Calculated properties

Q: What does SevenNet-0 (machine-learned potential) give for Ag₄CuIn₃ (space group P3m1)?
A: The V/N is 20 Å³/atom.

Task: estimate the r2SCAN result for BaCaLaNbO6 (space group Cm).
Answer: V/N 15 Å³/atom

Task: estimate the PET-MAD-S 1.6 (machine-learned potential) result for RhSi₂Y₂ (space group C2/m).
Answer: V/N 20 Å³/atom

Task: estimate the HSE06 result for Cd₄MgSe₅ (space group Cm).
Answer: V/N 28 Å³/atom

Task: estimate the r2SCAN result for Al5P2As2Sb (space group Cm).
Answer: V/N 23 Å³/atom

Q: What does HSE06 give for Tl2HfSe3 (space group P21/m)?
A: The V/N is 29 Å³/atom.
In experiments on it, the volume is 27.78 Å³/atom (296 K, diffraction).

Q: What does PBEsol give for Fe6Co (space group R-3)?
A: The V/N is 11 Å³/atom.

Task: estimate the MACE-MPA-0 (machine-learned potential) result for SrPdNiZn (space group R3m).
Answer: V/N 21 Å³/atom